First-principles data

Within HSE06, In₂AlN₂As (Imm2) is found to have a theoretical band gap of 0.00 eV.

A thin film exposing the (100) face of intermetallic Hf₂Co₂In (film thickness ~7 Å, plane indexed on the ordered lattice, Ni replacing the outermost Co atoms) was studied in HSE06, where its theoretical band gap equals 0.00 eV.

A (112̄0)-oriented surface of Hf₂CN₄ (P3̄m1) (5.3-Å-thick slab) was studied in HSE06, where its theoretical band gap equals 2.54 eV.

Measurements on GdNbO4 (C2/c) find an optical gap of 4.93 eV (from a fit that allows for excitons, at an unstated temperature, by diffuse reflectance, on a powder). A (010)-oriented surface of fergusonite gadolinium orthoniobate (16.5-Å-thick slab) was studied in HSE06, where its theoretical band gap equals 4.83 eV.

A thin film exposing the (100) face of Rh₂CoSe₆ (rhodium cobalt selenide) (film thickness ~9 Å, plane indexed on the ordered lattice) was studied in HSE06, where its theoretical band gap equals 0.00 eV.

A (101)-oriented surface of Fe₅AlSi₄ (iron aluminum silicide) (P4/mmm) (8.1-Å-thick slab) was studied in r2SCAN, where its theoretical band gap equals 0.00 eV.

K2CuAgHf2S6 (Amm2) was studied in HSE06, where its theoretical band gap equals 1.79 eV.

Within TASK, Ti4WCo3 (P4/mmm) is found to have a theoretical band gap of 0.00 eV.

Within optB86b-vdW, the (11-20) surface of SrPdSb (P-6m2) (11.3 Å film) is found to have a theoretical band gap of 0.00 eV.

Within HSE06, intermetallic BaPtBi₃ (Pmn2₁) is found to have a theoretical band gap of 0.00 eV.

Within PBEsol, Pd₅Se₂ (palladium selenide) (C2/c) is found to have a theoretical band gap of 0.00 eV.

Within r2SCAN, intermetallic Sc₄Hf₃TiIr₆ (Cm) is found to have a theoretical band gap of 0.00 eV.

KAg3ZrSeS3 (R3m) was studied in GW (G0W0@HSE06), where its theoretical band gap equals 2.67 eV.

A (101̄0)-oriented surface of Cd₅ZnSe₆ (cadmium zinc selenide) (P31m) (12.8-Å-thick slab) was studied in HSE06, where its theoretical band gap equals 2.24 eV.

Within r2SCAN, a (001)-oriented surface of intermetallic Fe₄Pd₄Ni (I4/mmm) (5.4-Å-thick slab) is found to have a theoretical band gap of 0.00 eV.

A (110)-oriented surface of intermetallic Co₂Ni₃Al₂ (C2/m) (9.8-Å-thick slab) was studied in PBEsol+DMFT, where its theoretical band gap equals 0.00 eV.

A (010)-oriented surface of intermetallic HfPd₈Al₂ (Immm) (10.3-Å-thick slab) was studied in HISS, where its theoretical band gap equals 0.00 eV.

Within PBEsol, Co₃NiAu₂Cu₂N₂ (Fmmm) is found to have a theoretical band gap of 0.00 eV.

The (11-20) surface of LaYO2 (R-3m) (13.4 Å film) was studied in r²SCAN+D3(BJ)-ATM, where its theoretical band gap equals 0.00 eV.

Within PBEsol, ScInLa₂Se₆ (scandium indium lanthanum selenide) (Pm) is found to have a theoretical band gap of 0.64 eV.

Ni₄Zn₃Ge (nickel zinc germanide) (I4/mmm) was studied in r2SCAN, where its theoretical band gap equals 0.00 eV.

Within HSE06, a (100)-oriented surface of SnGe₂ (tin germanide) (C2/m) (9.0 Å film with H-terminated surfaces) is found to have a theoretical band gap of 1.29 eV.

A (110)-oriented surface of Ba₃Ga₄Si₂ (barium gallium silicide) (C2/m) (12.1-Å-thick slab) was studied in PBEsol, where its theoretical band gap equals 0.00 eV.

A (112̄0)-oriented surface of ZnAlSbTe (R3m) (8.7-Å-thick slab) was studied in LAK, where its theoretical band gap equals 1.66 eV.

Within HSE06, CsGeBiBr₆ (P312) is found to have a theoretical band gap of 3.50 eV.

Within HSE06, BaAu₂SnSe₄ (barium gold tin selenide) (I222) is found to have a theoretical band gap of 1.60 eV.

Ba₇SrPb₂Te₁₀ (barium strontium lead telluride) (Amm2) was studied in HSE12s, where its theoretical band gap equals 1.86 eV.

intermetallic Mg₅Y (P4/mmm) was studied in HSE06, where its theoretical band gap equals 0.00 eV.

A (001)-oriented surface of baryte (barium sulphate) (7.1-Å-thick slab) was studied in HSE06, where its theoretical band gap equals 6.77 eV.

A (001)-oriented surface of SrMnZrN₃ (strontium manganese zirconium nitride) (P2₁/m) (14.6-Å-thick slab) was studied in PBEsol, where its theoretical band gap equals 0.00 eV.

A (100)-oriented surface of intermetallic YCuBi₂ (P4/nmm) (9.0-Å-thick slab) was studied in r²SCAN+SOC, where its theoretical band gap equals 0.00 eV.

YSbO3 (R3m) was studied in HSE12s, where its theoretical band gap equals 4.82 eV.